formula  functional  ω$_{max}$(Γ) in HSE06 without LO-TO splitting [cm⁻¹]  IR intensity of the strongest mode (HSE06) [km/mol per formula unit]  total IR intensity per unit volume (HSE06) [km/mol per Å³]  HSE06 intensity of the strongest IR band as a share of the total IR intensity [%]  HSE06 frequency of the most intense IR mode [cm⁻¹]  measured
rock-salt AlN  HSE06  473  2816  172.05  100  473  AlN (F-43m): highest zone-centre phonon = 646 cm⁻¹ (film, infrared spectroscopic ellipsometry)